Calculated properties

At the r2SCAN level, monoclinic KCaWReO$_8$ in P2/c shows a shear modulus μ of 23 GPa and an E-modulus of 60 GPa. According to r2SCAN, W5ReC6 in P-62m has a shear modulus μ of 313 GPa and an E-modulus of 749 GPa. At the r²SCAN+U level, Ca3WO6 in P21/c shows a shear modulus μ of 70 GPa and an E-modulus of 178 GPa. According to r2SCAN, monoclinic BaCaZn$_2$O$_4$ in P2$_1$/c has a shear modulus μ of 41 GPa and an E-modulus of 105 GPa. At the r2SCAN level, TlPb in P63/mmc shows a shear modulus μ of 6 GPa and an E-modulus of 16 GPa. According to r²SCAN+U, trigonal AlSiCN in P3m1 has a shear modulus μ of 157 GPa and an E-modulus of 380 GPa. According to r2SCAN, orthorhombic LiSi$_2$BN$_4$ in Pmn2$_1$ has a shear modulus μ of 173 GPa and an E-modulus of 417 GPa. At the PBEsol level, triclinic Li$_5$V$_4$N$_8$ in P1 shows a shear modulus μ of 45 GPa and an E-modulus of 114 GPa. According to r2SCAN, tetragonal La$_3$Cu$_2$O$_4$Se$_2$ in I4/mmm has a shear modulus μ of 31 GPa and an E-modulus of 79 GPa. According to PBEsol, tetragonal CaAu$_2$Si$_2$ in I4/mmm has a shear modulus μ of 39 GPa and an E-modulus of 105 GPa. According to r²SCAN+U, MnSn(BO3)2 in R-3 has a shear modulus μ of 73 GPa and an E-modulus of 189 GPa. At the r2SCAN level, orthorhombic Ti$_3$BN in Cmcm shows a shear modulus μ of 128 GPa and an E-modulus of 319 GPa. At the r2SCAN level, BeZr6Cl12 in R-3 shows a shear modulus μ of 19 GPa and an E-modulus of 45 GPa. At the r2SCAN level, trigonal TiTa$_{10}$Nb$_3$C$_7$ in P3 shows a shear modulus μ of 146 GPa and an E-modulus of 368 GPa. According to r2SCAN, trigonal Re$_8$OsPt in P$\bar{3}$m1 has a shear modulus μ of 206 GPa and an E-modulus of 522 GPa. According to r²SCAN+U, rhombohedral MgMn(BO$_3$)$_2$ in R$\bar{3}$ has a shear modulus μ of 102 GPa and an E-modulus of 253 GPa. In experiments on MnTe (F-43m), the Young's modulus is 34 GPa (film, nanoindentation on the). At the r2SCAN level, zincblende manganese monotelluride shows a shear modulus μ of 12 GPa and an E-modulus of 34 GPa. According to r²SCAN+U, monoclinic SmBiAl$_2$Mo$_2$O$_{12}$ in Pc has a shear modulus μ of 95 GPa and an E-modulus of 234 GPa. At the r²SCAN+U level, V4O7 in P-1 shows a shear modulus μ of 93 GPa and an E-modulus of 243 GPa. According to r²SCAN+rVV10, tetragonal Be$_4$Te$_3$S in I$\bar{4}$2m has a shear modulus μ of 48 GPa and an E-modulus of 118 GPa. According to r²SCAN+rVV10, monoclinic SrHf$_3$S$_6$ in C2/m has a shear modulus μ of 35 GPa and an E-modulus of 87 GPa. According to r2SCAN, tetragonal V$_2$O(PO$_4$) in I4$_1$/amd has a shear modulus μ of 96 GPa and an E-modulus of 244 GPa. According to r2SCAN, LiSm3SiTe3S4 in P63 has a shear modulus μ of 30 GPa and an E-modulus of 77 GPa. At the r2SCAN level, PtHfO4 in P2/c shows a shear modulus μ of 84 GPa and an E-modulus of 223 GPa.